Calculated properties

## YScAl2N4 (space group #25)
PET-OMAD-S (machine-learned potential) results
mean atomic volume: 10.6 A^3/atom

## Sr2SnRuO6 (space group #87)
DFT (r2SCAN) results
mean atomic volume: 12.9 A^3/atom

## SnO (space group Fm-3m)
rSCAN results
mean atomic volume: 16.1 A^3/atom
experimental value: SnO (P4/nmm): volume 17.48 Å³/atom (diffraction)

## ScIn3O6 (space group #146), +1.6% biaxial strain in the (0001) plane
MACE-MPA-0 (machine-learned potential) results
mean atomic volume: 13.1 A^3/atom

## CoNi3Si8 (space group #65), +1% biaxial strain in the (001) plane
WC results
mean atomic volume: 13.1 A^3/atom

## Ta3V7Ge6 (space group #189)
SevenNet-0 (machine-learned potential) results
mean atomic volume: 14.8 A^3/atom

## Ag3Cu4Al3 (space group #156), +3% biaxial strain in the (0001) plane
DFT (r2SCAN) results
mean atomic volume: 14.9 A^3/atom

## ScVPSb (space group P63mc)
DFT-PBE results
mean atomic volume: 18.7 A^3/atom